Simulation summary

Task: estimate the r²SCAN+rVV10 result for AgRe3Se5 (P-1).
Answer: volume per atom 22.5 A^3/atom

Task: estimate the VASP (PBEsol, Makov-Payne) result for fourfold-coordinated vacancy adjacent to Si and Sr in ZrO2 at Δμ(O) = −3 eV.
Answer: structural relaxation energy associated with the first electron 0.778 eV, optical ionization energy of the first trapped electron 1.20 eV and U (correlation energy) -0.273 eV

Task: estimate the r²SCAN+rVV10 result for ScOI (R-3m).
Answer: volume per atom 20.4 A^3/atom

Experiment gives C (diamond, Fd-3m) an electron affinity of -1.3 eV (single crystal, hydrogen-terminated surface, not bare) and an ionisation energy of 6.02 eV (single crystal, photoelectric threshold, type IIb, photoemission).
Q: What does G0W0@r²SCAN, with the vacuum from r²SCAN give for the (311) surface plane of cubic diamond (C)?
A: The EA (G0W0) is 1.80 eV and the ionisation potential of the most stable crystal face from one-shot GW is 7.56 eV.

Task: estimate the r²SCAN+U, scaled to measurement result for Na2ZrO3 (C2/m).
Answer: r2SCAN+U ²E → ⁴A₂ transition energy of Mn⁴⁺ 1.91 eV

Task: estimate the r2SCAN result for the La4In3Te (211) surface (Pm-3m) (remark: perhaps lowered by a distortion).
Answer: surface energy σ 0.73 J/m^2

Q: What does GW (G0W0@r²SCAN) give for cubic perovskite SrHfS3?
A: The computed E_gap is 1.79 eV.

Task: estimate the r2SCAN result for the MoP2 (10-1) surface (C2/m).
Answer: surface energy σ 1.38 J/m^2

Measurements on TaVO5 (Pnma) find a volume of 16.19 Å³/atom (diffraction).
Q: What does r2SCAN give for TaVO5 (P4/n)?
A: The volume per atom is 13.0 A^3/atom.

Q: What does LDA give for Sr3Y2Pd5 (P4/mmm)?
A: The volume per atom is 22.0 A^3/atom.

As measured, MgSiN2 (Pna21) has a density of 3140 kg/m³ (ceramic, 300 K).
Q: What does r2SCAN give for orthorhombic MgSiN2 (Pna2_1)?
A: The mass density is 3.15 g/cc and the energy above the lowest-energy combination of other phases is -212 meV atom⁻¹.

Q: What does r²SCAN with independent particles and HSE06's gap, at long wavelengths give for BeSiAs2 (Pmc2_1) (gap: HSE06, wavelength: 589, thickness: 500)?
A: The static refractive index in the independent-particle approximation is 3.05 and the static birefringence Δn (IPA) is 0.083.